LaTaN2O (space group Fmmm), (110) surface, slab thickness = 11.2 Å by WC => calculated lowest direct bandgap 1.180 eV; vs observed: bulk LaTaN2O (alloy, Imma): band gap = 2.0 eV (optical measurement)